Task: estimate the DFT (r2SCAN) result for rhombohedral YRu(BO₃)₂ in No. 148 (remark: the magnetic order is undecided).
Answer: maximum local magnetic moment 0.66 μB, saturation magnetization 0.11 T and lowest energy among non-FM spin configurations, referenced to FM 0.0 meV per magnetic atom

Task: estimate the r2SCAN+rVV10 result for monoclinic TcClF₃ in No. 4.
Answer: density 3.78 g/cm³, decomposition energy (negative if stable) 26 meV atom⁻¹ and cohesive energy E_c 4.15 eV per atom

Q: What does hybrid DFT (HSE06) give for orthorhombic K₃OsNb₂O₆(BO₃)₂ in No. 46?
A: The density is 4.59 g/cm³ and the decomposition energy (negative if stable) is 11 meV atom⁻¹.

Task: estimate the DFT (r2SCAN) result for m-gallium(II) telluride.
Answer: bulk modulus K 16 GPa
As measured, it has a bulk modulus of 30 GPa (lattice constants under pressure).

Task: estimate the DFT (r2SCAN) result for the (141) surface plane of orthorhombic vanadium iron boride (VFe₂B₄) in No. 71.
Answer: WF 4.5 eV

Task: estimate the DFT (r2SCAN) result for monoclinic P₂SeS₄ in No. 5.
Answer: theoretical minimum direct band gap 2.45 eV

Q: What does DFT (r2SCAN) give for SrCO3 in Cmcm?
A: The volume per atom is 17 Å³ per atom.
When SrCO3 (Pnma) is measured, the volume is 12.84 Å³/atom (diffraction).

Q: What does r2SCAN+rVV10 give for rhombohedral lutetium copper telluride (LuCuTe₂) in No. 166?
A: The shear modulus μ is 15 GPa and the Young modulus is 40 GPa.

Q: What does DFT (r2SCAN) give for the (100) surface plane of orthorhombic Ti₂Fe₃Al intermetallic in No. 63?
A: The WF is 4.1 eV.

Task: estimate the DFT (r2SCAN) result for monoclinic manganese molybdenum oxide (MnMoO₆) in No. 7 (no spin).
Answer: volume per atom 12 Å³ per atom

Q: What does DFT (r2SCAN) give for trigonal rhodium germanide (RhGe₄) in No. 152?
A: The volume per atom is 17 Å³ per atom.

Task: estimate the G0W0 from HSE06 with spin-orbit coupling result for GaSnSb in P63mc (start: HSE06).
Answer: energy margin of the topological classification (G0W0) 0.18 eV, signed inversion gap at the G0W0 level (negative when bands are inverted) -0.18 eV and lasting inversion energy from one-shot GW -0.18 eV

Task: estimate the DFT (r2SCAN) result for the (110) surface of Ca4Y2Mn3Al9 in C2/m.
Answer: surface energy per unit area 1.1 J m⁻²

Task: estimate the DFT (r2SCAN) result for triclinic hafnium gallium nitride (Hf₂Ga₂N) in No. 1.
Answer: formation energy from the elements -1.0 eV per atom

Q: What does DFT (r2SCAN) give for trigonal europium hafnium antimonide (Eu₃Hf₃Sb₄) in No. 162 (remark: the magnetic order is undecided)?
A: The magnetic moment per atom is 2.1 μ_B/atom.

Q: What does r2SCAN+rVV10 give for tetragonal cobalt indium iridium sulfide (CoInIrS₄) in No. 122 (remark: the magnetic order is undecided)?
A: The magnetic moment per atom is 0.1 μ_B/atom.